Within r2SCAN+D3, bowieite (Rh2S3) is found to have a lattice constant a of 8.471 Å, a unit-cell edge length b of 5.980 Å and a length of lattice vector c of 6.135 Å. As measured, it has a = 8.462, b = 5.985, c = 6.138 Å (diffraction, on the paper's own axes).
MnP-type IrSi was studied in r2SCAN+D3, where its V/N equals 14 Å³/atom. In experiments on it, the volume is 13.99 Å³/atom (diffraction).
alpha-Li2IrO3 was studied in LAK, where its E_f equals -1.6 eV atom⁻¹.
Within r2SCAN+D4, Ba2TbNbO6 (I4/m) is found to have a static εr of 42. Experimentally, Ba(Tb0.5Nb0.5)O3 (alloy, complex perovskite) has a static permittivity of 39 (at microwave frequency).
Na6Si3OS8 (P21/c) (on the r2SCAN structure) was studied in B3LYP, where its calculated bandgap equals 4.9 eV. In experiments on Na6Si3OS8 (monoclinic), the band gap is 3.57 eV.
Within an optimally tuned hybrid with spin-orbit coupling, Ba2YInSe5 (Cmc21) (at the r2SCAN+rVV10 geometry) is found to have a calculated min. direct gap of 2.52 eV. When it is measured, the band gap is 2.31 eV (powder, diffuse reflectance).
Within vdW-DF2, Ni3TeO6 (R3) is found to have a net spin moment of 0.2 μ_B/atom.
Within LAK, NaNO2 (Imm2) (remark: without LO-TO splitting) is found to have a top zone-centre optical mode of 1365 cm-1. Experimentally, NaNO2 (Imm2) has a highest zone-centre phonon of 1320 cm⁻¹ (ferroelectric, 298 K, nu1 internal mode, A1; only TO frequencies listed).
RbBiGeS4 (P21/c) (at the r2SCAN+rVV10 geometry) was studied in hybrid DFT (HSE06), where its calculated bandgap equals 2.6 eV. Measurements on RbBiGeS4 (monoclinic) find a band gap of 2.23 eV.
Within DFT (r2SCAN), orthorhombic PdSe2 (Pbca) is found to have a V/N of 23 Å³/atom. In the lab, it shows a volume of 21.20 Å³/atom (diffraction).
Na2Ta4O11 (R-3c) (on the r2SCAN structure) was studied in G0W0 from PBE, where its calculated bandgap equals 5.2 eV. Measurements on it find a band gap of 4.1 eV (powder, UV-vis diffuse reflectance).
Within DFT (r2SCAN), L12 LiAl3 is found to have a bulk modulus K of 70 GPa.
tetragonal BiOCl (P4/nmm) was studied in DFT-LDA (remark: the highest of several in any direction), where its zone-centre longitudinal optic mode frequency equals 533 cm-1.
Within HSE06+D3, double perovskite Ca2AlTaO6 is found to have a clamped-ion dielectric permittivity ε(∞) of 3.81.
half-Heusler HfPdSn was studied in AM05, where its E_f equals -0.7 eV atom⁻¹.
Within DFT (PBE), Co2B (I4/mcm) is found to have a V/N of 9 Å³/atom. Experimentally, it has a volume of 8.85 Å³/atom (diffraction).
Within DFT (PBE), ZnS2 (Pa-3) is found to have a calculated bandgap of 1.4 eV. In the lab, it shows a band gap of 2.7 eV.
Within PBE+D3, double perovskite Ba2ZnWO6 is found to have a static εr of 34. Experimentally, it has a static permittivity of 28.1 (ceramic, at 8 GHz, sintered at 1340 C).
Within RPBE, La4FeSb2Se10 (Pbcm) is found to have a lattice constant a of 15.949 Å, a unit-cell edge length b of 8.107 Å and a length of lattice vector c of 14.001 Å. As measured, La4FeSb2Se10 (Pbcm) has a = 15.596, b = 7.869, c = 13.96 Å (293 K, diffraction, on the paper's own axes).
Within PBE0, Ba2Cu3O4Cl2 (I4/mmm) is found to have an E_f of -1.7 eV atom⁻¹.
Within AM05, wolframite-type ZnWO4 is found to have an aggregate shear modulus of 49.6 GPa, a Young's modulus (isotropic average) of 134 GPa, an aggregate Poisson's ratio of 0.348, a c11 of 224 GPa, a c12 of 99.4 GPa and a c13 of 116 GPa.
Within HSE06+D3, PbCu2O2 (C2/c) is found to have a calculated min. direct gap of 1.73 eV. Experiment gives it a band gap of 1.7 eV (powder, optical measurement).
wolframite-type MnMoO4 (P2/c) was studied in r2SCAN0, where its lattice constant a equals 4.798 Å, its unit-cell edge length b equals 5.744 Å, its length of lattice vector c equals 4.918 Å and its β angle equals 90.58 degrees.
Ti2CS (P63/mmc) was studied in rev-vdW-DF2, where its P-wave velocity equals 8.90 km/s, its shear sound velocity equals 5.43 km/s and its Debye temperature equals 771 K. As measured, Ti2CS (P63/mmc) has a longitudinal speed of sound of 8180 m/s (polycrystal), a transverse speed of sound of 5200 m/s (polycrystal) and a Debye temperature of 611 K (211 MAX phase, calorimetric).